Simulation summary

r2SCAN+D4 run on Nb5Te2Br8 in C2/m finished: volume = 25.8 Å³/atom
r²SCAN run on chalcopyrite CuInTe2 finished: magnetic moment = 0.00 μB/atom
r²SCAN run on orthorhombic BCr2O6V in Pnma, No. 62, (110) slab finished: surface energy = 1.75 J/m2
r²SCAN run on tetragonal Al2ZnZr in P4/mmm, No. 123 finished: magnetic moment = 0.00 μB/atom
r²SCAN run on rhombohedral Al3F12Sc in R-3c, No. 167 finished: volume = 11.8 Å³/atom
a learned potential, on a structure that the potential relaxed and DFT didn't run on hexagonal Ge2Nb9S6 in P-62m, No. 189 finished: volume by a learned potential, on a structure that it relaxed and DFT didn't = 18.17 Å³ per atom, formation energy by a learned potential, on a structure that it relaxed and DFT didn't = -0.913 eV per atom, energy above rivals by a learned potential, on a structure that it relaxed and DFT didn't = 68 meV per atom
r²SCAN run on monoclinic O2RbSb in C2/c, No. 15 finished: bulk modulus = 27 GPa
r²SCAN run on orthorhombic Ca2CoFeO5 in Ima2, No. 46 finished: volume = 12.2 Å³/atom [measured: Ca2CoFeO5 (Pbcm): volume = 12.24 Å³/atom (293 K, diffraction)]
r²SCAN run on orthorhombic CaO6Sc4 in Cmcm, No. 63 finished: magnetic moment = 0.00 μB/atom
r²SCAN run on tetragonal GeTiZn in I4/mmm, No. 139 finished: bulk modulus = 122 GPa
r²SCAN run on triclinic AsCs5Mo4O16 in P-1, No. 2 finished: density = 4.29 g/cm³, energy above competing phases = 24 meV/atom, cohesive energy = 5.00 eV/atom
HSE run on triclinic As8Hf4O27 in P1, No. 1 finished: computed band gap = 4.27 eV
r²SCAN run on AlB2-type VB2 in P6/mmm finished: formation energy = -0.77 eV/atom [measured: formation enthalpy = -203.8 kJ/mol (hexagonal, 298 K)]
r2SCAN+rVV10 run on monoclinic Ag2MgO4Sn in C2/c, No. 15 finished: magnetic moment = 0.00 μB/atom
r2SCAN+rVV10 run on monoclinic GaTe in C2/m, No. 12 finished: bulk modulus = 24 GPa [measured: bulk modulus = 36.1 GPa (high-pressure diffraction)]
HSEsol run on cubic BaKMoO6Sc in F-43m, No. 216 finished: volume = 12.8 Å³/atom